Simulation summary

With optPBE-vdW, we obtain for Zr₂HfS₅Te (space group P1) (+2% biaxial strain in (001), no Poisson relaxation) a harmonic mean of the directional hole effective masses of 0.882 m0.
Calculations on Ruddlesden-Popper FeSr₂O₄ (parallel (FM) spin order) with OFR2 yield a total magnetic moment per atom of 0.49 μ_B/atom.
With DFT (r2SCAN), we obtain for FeB (space group P6̄m2) a lattice parameter along the a axis of 2.632 Å, a lattice parameter c of 2.673 Å, a ρ_calc of 6.900 g/cm^3, a mean nearest-neighbor separation of 2.024 Å, a d_min(B–first shell) of 2.024 Å and a largest B–ligand distance in the first coordination shell of 2.024 Å. Experimentally, FeB (Pnma) has a density of 6.71 g/cm³ (X-ray density).
With GAM, we obtain for Al₂FeV₄O (space group P3̄m1) an E_form of -0.35 eV per atom.
With DFT (PBEsol), we obtain for USbBi (space group P4/nmm) ((100) in-plane biaxial strain of +2.4%) a lattice parameter c of 8.852 Å, a ρ_calc of 11.34 g/cm^3, a mean nearest-neighbor separation of 3.101 Å, a d_min(Bi–first shell) of 3.070 Å, a largest Bi–ligand distance in the first coordination shell of 3.867 Å and a strain along the (100) plane normal of -2.594 %.
With PET-MAD-S 1.6 (machine-learned potential), we obtain for MoTi₃ (space group I4/mmm) a mean atomic volume of 16.5 Å3/atom.
With MACE-MPA-0 (machine-learned potential), we obtain for Zn5Cu (space group P4/mmm) an E_form of -0.02 eV per atom.
Calculations on ordered Ga₀.₈Al₀.₂Sb (space group Cm) (+1.6% biaxial strain in (112̄0), no Poisson relaxation) with PET-MAD-S 1.6 (machine-learned potential) yield an E_strained − E_unstrained of 5.350 meV per atom and a mean in-plane stress σ∥ (positive = tensile) of 1.772 GPa.
With DFT (r2SCAN), we obtain for ZnUBa₂O₆ (space group Fm3̄m) a direction-averaged optical dielectric constant of 4.512, a zero-frequency electronic refractive index (directional average) of 2.124 and an optical birefringence (extraordinary minus ordinary) of 0.000.
Calculations on AlInZn₃Te₆ (space group R3) with hybrid DFT (HSE06) yield an E_form of -0.56 eV per atom.
Calculations on Ag₃GeF₇ (space group R3m) with RS-DDH yield a calculated band-gap energy of 3.58 eV.
Calculations on AlGa₂In₂Sb₅ (space group C222₁) (+1% biaxial strain in (001), no Poisson relaxation) with hybrid DFT (HSE06) yield a calculated smallest direct gap of 0.560 eV.
Calculations on Al₄InP₂As₃ (space group Imm2) (in the InGa₄P₂As₃ lattice) with hybrid DFT (HSE06) yield a calculated smallest direct gap of 1.657 eV.
Calculations on Ir₃Ca₂Si (space group R3̄m) with DFT (r2SCAN) yield a density of states N(E) averaged over approximately EF ± 0.2 eV of 0.570 states/eV per atom.
Calculations on C₁₆H₄Cl₄N₄ (space group P1̄) ((001) in-plane biaxial strain of +1%) with HSE06+D3(BJ) yield a mean atomic volume of 12.9 Å3/atom. Experiment gives unstrained C16H4Cl4N4 (P-1) a volume of 12.89 Å³/atom (296 K, diffraction).
Calculations on Al₅In₂As₆Sb (space group R3m) (+0.75% axial strain in the [11̄00] direction) with PET-MAD-S 1.6 (machine-learned potential) yield an E_strained − E_unstrained of 0.373 meV per atom and a stress along the uniaxial loading direction (positive for tension) of 0.641 GPa.
With vdW-DF-C09, we obtain for HgPt₆Fe (space group P4/mmm) a total magnetic moment per atom of 0.52 μ_B/atom.
With hybrid DFT (HSE06), we obtain for Ga₃SbN₂As₂ (space group Pm) a calculated band-gap energy of 0.00 eV.
Calculations on SbAlI₆ (space group C2/m) with r2SCAN+rVV10 yield a me* of 1.20 m0.
Calculations on C6Cl4S4 (space group P21/c) with rVV10 yield a calculated band-gap energy of 0.99 eV.
With DFT (r2SCAN), we obtain for β-AlAgO₂ a me* of 0.39 m0.
With DFT (r2SCAN), we obtain for Be₃Hg₄Se₂Te₅ (space group R3m) an E_form of -0.25 eV per atom.
With DFT (PBEsol), we obtain for Pd₅Ti₃ (space group P4/mmm) a density of states N(E) averaged over approximately EF ± 0.2 eV of 0.667 states/eV per atom.
Calculations on CsMnBr3 (space group P63/mmc) (+2% biaxial strain in the (0001) plane) with hybrid DFT (HSE06) (remark: not the ground state) yield a total magnetic moment per atom of 1.00 μ_B/atom.
With DFT (PBEsol), we obtain for CoAg2Cu2 (space group I4/mmm) a total magnetic moment per atom of 0.30 μ_B/atom.
With rev-vdW-DF2, we obtain for Te3Se4 (space group C2/m) an E_form of 0.08 eV per atom.
Calculations on C2Br6Zn (space group P21/c) (at 2 GPa) with r2SCAN+D3(BJ) yield a harmonic mean of the directional hole effective masses of 1.054 m0.
Calculations on InAuSe₂ (space group R3̄m) with hybrid DFT (HSE06) yield a calculated band-gap energy of 0.76 eV.
Calculations on Ga₃IrHf₂ (space group R3̄m) with DFT (PBEsol) yield a calculated band-gap energy of 0.00 eV.
Calculations on Ti₇LaO₁₂ (space group Im3̄) (in the LaMn₇O₁₂ lattice) with DFT (r2SCAN) yield a density of states N(E) averaged over approximately EF ± 0.4 eV of 0.498 states/eV per atom, a spin polarization near EF of 74.09 % and a highest spin magnetic moment among all atomic sites of 1.207 μ_B.
With DFT (r2SCAN), we obtain for FeGe₂ (space group I4/mcm) (uniaxial ε_[001] = +1.5%, ε⊥ = 0) a density of states N(E) averaged over approximately EF ± 0.2 eV of 0.400 states/eV per atom, a spin polarization near EF of -8.83 %, a highest spin magnetic moment among all atomic sites of 2.029 μ_B, an E_strained − E_unstrained of 2.482 meV per atom and a stress along the uniaxial loading direction (positive for tension) of 3.592 GPa. As measured, unstrained FeGe2 (tetragonal Al2Cu type, I4/mcm) has an ordered moment of 1.2 μB (for Fe).
With SevenNet-l3i5 (machine-learned potential), we obtain for MgCaLi₂Cl₆ (space group R3) an E_form of -2.01 eV per atom.